First-principles data

D03 triiron aluminide by revPBE → formation energy -0.18 eV/atom [experiment: formation enthalpy -0.202 eV/atom (assessed experimental data)]
Cs2Hg3I8 (Cm, no. 8) by r2SCAN → formation energy -0.83 eV/atom